PBEsol+D3(BJ) gives a 2D form of BiSbSe$_3$ in #160 (1L nanosheet) a VBM depth below vacuum of 5.49 eV.
HSE06@PBE gives the (100) surface of Ga5P4As in Imm2 (3.9 Å film) a VBM depth below vacuum of 5.98 eV.
r2SCAN gives the (100) surface of KCdSb in P4/nmm (14.4 Å film) a VBM depth below vacuum of 3.33 eV.
SCAN predicts that antifluorite Li$_2$Se(111) surface in #225 (13.7 Å slab) has a VBM depth below vacuum of 4.77 eV.
LAK predicts that LiC(100) surface in #71 (5.4 Å slab) has a VBM depth below vacuum of 6.26 eV.
PBE predicts that the (11-20) surface of ZnSiSb2 in P3m1 (8.6 Å film) has a VBM depth below vacuum of 4.52 eV.
PBEsol+D3(BJ) gives Sr$_2$NI(11$\bar{2}$0) surface in #166 (4.0 Å slab) a VBM depth below vacuum of 2.47 eV.
PBEsol predicts that a neutral S vacancy (V$_{\mathrm{S}}$) in a sheet of In$_2$SeS (cell size N$_{atoms}$ = 36) (remark: doubtful) has a VBM depth below vacuum of 5.75 eV.
PBEsol+D3(BJ) predicts that rutile GeO$_2$(001) surface in #136 (4.3 Å slab) has a VBM depth below vacuum of 6.87 eV.
PBE+D3(BJ) gives a 2D form of YLuCl$_6$ in #5 (3 layers thick) a VBM depth below vacuum of 8.16 eV.
PBE+D3(BJ) gives Al$_2$AsP(010) surface in #26 (6.8 Å slab) a VBM depth below vacuum of 5.25 eV.
LDA predicts that Hg$_3$Zn$_2$Se$_2$Te$_3$(11$\bar{2}$0) surface in #160 (8.9 Å slab) has a VBM depth below vacuum of 5.40 eV.
WC predicts that the (11-20) surface of w-BN in P63mc (11.5 Å film) has a VBM depth below vacuum of 6.76 eV.
PBE predicts that MgNiO$_2$(11$\bar{2}$0) surface in #166 (4.5 Å slab) has a VBM depth below vacuum of 3.60 eV.
LDA gives a film, in (001) orientation, of TiO$_2$ (t ≈ 14 Å, outermost O atoms replaced with Se) a VBM depth below vacuum of 6.82 eV.
r2SCAN predicts that the (0001) surface of α-quartz SiO2 in P3221 (10.9 Å film) has a VBM depth below vacuum of 8.69 eV. Experiment gives SiO2 (amorphous) an ionisation energy of 9.4 eV.
LAK gives the (110) surface of HfMoN2O2 in C2/m (11.2 Å film) a VBM depth below vacuum of 6.24 eV.
PBE predicts that GeSiO$_4$(110) surface in #20 (15.0 Å slab) has a VBM depth below vacuum of 8.27 eV.
PBE gives GeSc$_2$SeTe$_3$(100) surface in #44 (8.7 Å slab) a VBM depth below vacuum of 4.67 eV.
PBEsol predicts that diamond cubic Si(111) surface in #227 (H-capped slab of thickness 12.6 Å) has a VBM depth below vacuum of 4.74 eV.
r2SCAN+rVV10 gives the (010) surface of Hg3ZnSe2Te2 in Cm (8.7 Å film) a VBM depth below vacuum of 5.35 eV.
PBE predicts that RbYCdAs$_2$(010) surface in #36 (7.5 Å slab) has a VBM depth below vacuum of 3.37 eV.
PBEsol predicts that MgS$_2$(11$\bar{2}$0) surface in #166 (5.9 Å slab) has a VBM depth below vacuum of 4.82 eV.
PBE predicts that the (100) surface of LiInO2 in I41/amd (4.3 Å film) has a VBM depth below vacuum of 5.55 eV.
PBEsol gives the (11-20) surface of α-LiAlO2 in R-3m (8.4 Å film) a VBM depth below vacuum of 5.85 eV.
PBE gives the (11-20) surface of wurtzite InSb in P63mc (4.7 Å film) a VBM depth below vacuum of 4.99 eV. Experiment gives InSb (F-43m) an ionisation energy of 4.8 eV (sum of gap and electron affinity).
PBE predicts that In$_2$Ga$_2$P$_3$As(11$\bar{2}$0) surface in #160 (8.2 Å slab) has a VBM depth below vacuum of 5.20 eV.
HSE06 predicts that a sheet of GaTe has a VBM depth below vacuum of 5.39 eV.
rev-vdW-DF2 predicts that zinc blende ZnTe(110) surface (4.3 Å slab) has a VBM depth below vacuum of 5.47 eV. In the lab, it shows an ionisation energy of 5.76 eV ((110) face).
PBEsol gives Mg$_3$ZnO$_4$(11$\bar{2}$0) surface in #166 (7.5 Å slab) a VBM depth below vacuum of 4.64 eV.
HSE06@PBE predicts that CsCl-type CsBr(110) surface (18.0 Å slab) has a VBM depth below vacuum of 6.05 eV. As measured, CsBr (Pm-3m) has an ionisation energy of 7.29 eV (photoelectric threshold).
PBEsol predicts that the (110) surface of zinc-blende AlAs in F-43m (14.1 Å film) has a VBM depth below vacuum of 5.35 eV. Experimentally, AlAs (F-43m) has an ionisation energy of 6 eV.